Crystal & Space group & System & Theory & Remark & Result & expt. \\
\hline
monoclinic Pb₂Si₃Ge₃ & Cm, no. 8 & - & r2SCAN meta-GGA & - & largest normal-mode wavenumber at the simulation cell's Brillouin-zone center 394.1 1/cm; E_mix (ref. PbSi₃ and PbGe₃, both C2/m) 12.86 meV/atom & - \\
tetragonal MgLa₂Y & P4mm, no. 99 & -1.6% biaxial strain in the (001) plane & MACE-MPA-0 (machine-learned potential) & - & V/N 32.4 Å³ per atom & - \\
rhombohedral CuSCO₃F₃ & R-3, no. 148 & - & SevenNet-0+D3(BJ) (machine-learned potential) & - & ΔEf -1.21 eV/atom & - \\
monoclinic MgAu₂F₈ & C2/m, no. 12 & - & r²SCAN+D3(BJ) & - & wavenumber of the lowest-lying optical phonon at the Brillouin zone centre (negative if imaginary) 18.52 1/cm & - \\
triclinic InAu₂AsS₄ & P1, no. 1 & at 6 GPa & HSE06 hybrid DFT & - & calculated band gap 1.01 eV & - \\
tetragonal Ti₄MoIr₃ & P4/mmm, no. 123 & - & HSE06 hybrid DFT & doubtful: it includes the strain energy of another functional's geometry & ΔEf -0.82 eV/atom & - \\
Ca4CoCuAg2N2 & I4/mmm & - & HSE06 hybrid DFT & - & ΔEf -0.41 eV/atom & - \\
monoclinic HfZrNiS₄ & Cm, no. 8 & -1% biaxial strain in the (001) plane & WC & doubtful: the gap is so narrow that the bands may be crossed or inverted & calculated band gap 0.03 eV & - \\
trigonal SrRh₂Sb₂ & P3₂21, no. 154 & - & PET-MAD-S 1.6 (machine-learned potential) & - & elastic stiffness c11 84.06 GPa; elastic stiffness c12 78.25 GPa; elastic stiffness c13 59.71 GPa; elastic stiffness c33 105.9 GPa; elastic stiffness c44 8.86 GPa & - \\
Cd3Hg5S6Se2 & P3m1 & - & MACE-MPA-0 (machine-learned potential) & - & wavenumber of the lowest-lying optical phonon at the Brillouin zone centre (negative if imaginary) 13.71 1/cm & - \\
tetragonal YBaCuFeO₅ & P4mm, no. 99 & - & r2SCAN meta-GGA & not the ground state; without LO-TO splitting & maximum zone-center phonon frequency (no LO-TO splitting) 631 1/cm & YBaCuFeO5 (alloy, P4/mmm): highest zone-centre phonon 675 cm⁻¹ (300 K, Raman) \\
In2Ga2As3Sb & Cmm2 & - & r2SCAN meta-GGA & - & density ρ 5.480 g/cm³; nearest-neighbor distance averaged over all atoms 2.553 Å; unit-cell parameter a 8.449 Å; b 8.492 Å; cell parameter along the c axis 6.044 Å; mean As–neighbor distance (4 nearest neighbors) 2.576 Å & - \\
monoclinic Rb₂PdAsP & P2₁/m, no. 11 & - & MACE-MPA-0 (machine-learned potential) & - & ΔEf -0.53 eV/atom & - \\
CsRb3S2 & P-4m2 & on the lattice of CsRb3Se2 & HSE03 & - & calculated band gap 2.36 eV & - \\
tetragonal ZrSnO₄ & I-4m2, no. 119 & +2.4% biaxial strain in the (001) plane, other dimensions held & DFT (PBEsol) & - & wavenumber of the lowest-lying optical phonon at the Brillouin zone centre (negative if imaginary) 133.4 1/cm & - \\
tetragonal Nb₃TaMo₄ & P4/mmm, no. 123 & - & DFT (PBEsol) & - & average DOS within approximately ±0.2 eV of the Fermi level 0.573 states/eV per atom; Hill-averaged shear modulus GH 88.03 GPa; Young's modulus E in the Hill approximation 234.9 GPa; elastic stiffness c11 412.9 GPa; elastic stiffness c12 147.6 GPa; elastic stiffness c13 147.8 GPa & - \\